Computed values

compound & space group & system & observed & method & remark & result \\
\hline
Sc$_{4}$FeCo$_{3}$ & I4/mmm, No. 139 & Ga$_\text{Co}$ (site 1 of 2), 1 of 12 replaced & - & OFR2 & - & electronic DOS in a window of about ±0.4 eV centered on the Fermi energy 0.623 states/eV per atom \\
MgZnSSe & P63mc & neutral Mg vacancy, 32-atom cell & - & r²SCAN & - & average outward relaxation of the first-neighbor shell around the defect -0.003 Å; max. displacement of host atoms 0.106 Å \\
InGa$_{3}$Al$_{4}$Sb$_{4}$As$_{4}$ & P1, No. 1 & - & - & HSE & - & calculated E$_{g}$ 0.83 eV \\
Ti$_{2}$W$_{5}$C$_{3}$N$_{4}$ & P3m1, No. 156 & - & - & GGA-PBEsol & - & electronic DOS in a window of about ±0.4 eV centered on the Fermi energy 0.374 states/eV per atom \\
HfNb$_{2}$C$_{3}$ (10$\bar{1}$0) & P$\bar{3}$m1, No. 164 & thickness t = 8.3 Å & - & r2SCAN+SOC & - & surface formation energy 3.66 J m⁻² \\
CdZnO2 & C2/m & - & - & HSE & - & calculated E$_{g}$ 1.47 eV \\
Pt$_{7}$Ni$_{2}$ & P$\bar{3}$1m, No. 162 & - & - & GGA-PBEsol & - & lowest zone-center optical phonon frequency (negative if imaginary) 67.31 cm-1 \\
CoVO$_{4}$ (100) & C2/m, No. 12 & thickness t = 16.6 Å & - & r2SCAN+rVV10 & - & EA 7.30 eV \\
InAl$_{6}$P$_{7}$ & I$\bar{4}$m2, No. 119 & - & - & r2SCAN+SOC & - & calculated largest eigenvalue gap in the neighborhood of the Fermi level 1.778 eV; calculated gap between the highest occupied and lowest unoccupied levels 1.778 eV \\
Ti$_{4}$MoC$_{4}$N & R$\bar{3}$m, No. 166 & neutral Ti$_\text{Mo}$, 40-atom simulation cell & - & GGA-PBEsol & - & electronic DOS in a window of about ±0.4 eV centered on the Fermi energy 0.314 states/eV per atom \\
Zr$_{3}$GeO (100) & Cmcm, No. 63 & thickness t = 7.0 Å & - & r2SCAN+D3(BJ) & - & surface formation energy 2.24 J m⁻² \\
BaBiS$_{2}$F & P4/nmm, No. 129 & - & - & HISS+SOC & - & calculated lowest direct bandgap 0.944 eV; m$_{h}$* (harmonic average over directions) 0.286 m_e \\
Sr$_{3}$Si$_{5}$ & P31m, No. 157 & - & - & r²SCAN & - & electronic DOS in a window of about ±0.4 eV centered on the Fermi energy 0.291 states/eV per atom \\
cesium tetrafluoroarsenate(III) (CsAsF$_{4}$) & C2, No. 5 & - & - & HSEsol+SOC & - & calculated E$_{g}$ 6.19 eV \\
BaSr$_{2}$CaS$_{4}$ & Cmmm, No. 65 & - & - & GAM & - & volume 28.5 A^3/atom \\
Al$_{7}$As$_{4}$Sb$_{3}$ & Cm, No. 8 & neutral As$_\text{Sb}$ (site 3 of 3), 28-atom simulation cell & Al7As4Sb3 (alloy, F-43m): band gap 1.64 eV (film, photocurrent spectrum) & B1WC & - & calculated largest eigenvalue gap in the neighborhood of the Fermi level 1.484 eV; calculated gap between the highest occupied and lowest unoccupied levels 1.484 eV \\
Fe$_{5}$Ge (11$\bar{2}$0) & P$\bar{3}$m1, No. 164 & thickness t = 6.0 Å & - & HSE & - & net magnetization 2.37 μB per atom \\
Ta3Ru & Fm-3m & neutral Ta vacancy (next to 4 Ru and 4 Ta), 32-atom cell & - & r²SCAN & - & electronic DOS in a window of about ±0.4 eV centered on the Fermi energy 0.731 states/eV per atom \\
Zr$_{4}$NbC$_{5}$ & I4/mmm, No. 139 & W$_\text{Zr}$ (site 2 of 2), 5% W doping & - & GGA-PBEsol & - & electronic DOS in a window of about ±0.4 eV centered on the Fermi energy 0.248 states/eV per atom \\
Hf$_{2}$Co$_{2}$In & - & (100) thin film, approximately 7 Å thick, indexed in the unit cell of the ordered structure & - & rev-vdW-DF2 & - & work function Φ 3.87 eV \\
β-indium monoselenide & - & Mo$_\text{In}$, 1 of 16 replaced & - & r2SCAN+D3(BJ) & - & substitutional energy 2.81 eV \\
Ba3Sr & Cmcm & (001) surface, 6.8 Å film & - & HSE & doubtful: it includes the strain energy of another functional's geometry & surface formation energy 0.30 J m⁻² \\
Ga$_{2}$Al$_{3}$BAs$_{6}$ & Pm, No. 6 & neutral Vac$_\text{Al}$ (site 2 of 3), relative to the pure elements, supercell of 24 atoms & - & r²SCAN & - & defect formation enthalpy ΔH$_{f}$ 3.69 eV \\
Ni$_{2}$AgIn (10$\bar{1}$0) & P$\bar{3}$m1, No. 164 & thickness t = 10.2 Å & - & HSE & - & calculated E$_{g}$ 0.00 eV \\